DFT results

Formula, Symmetry, System, Theory, Computed energy gap [eV], experimental value
HfVSi₄ (hafnium vanadium silicide), "Amm2, #38", "(0 1 0) surface plane, 5.4 Å thick film", vdW-DF-C09, 0.0, -
Ga₃BAs₄, "P-43m, #215", -, PBE0@PBE, 1.8, -
β-lead(II) oxide, "Pbcm, #57", "2D form, 3L", PBE0@PBE, 3.9, bulk PbO (Pbcm): band gap 2.7 eV (at an unstated temperature)
CdSbSe₃, "C2/m, #12", "2D form, 1 layer thick", PBE0@PBE, 2.3, -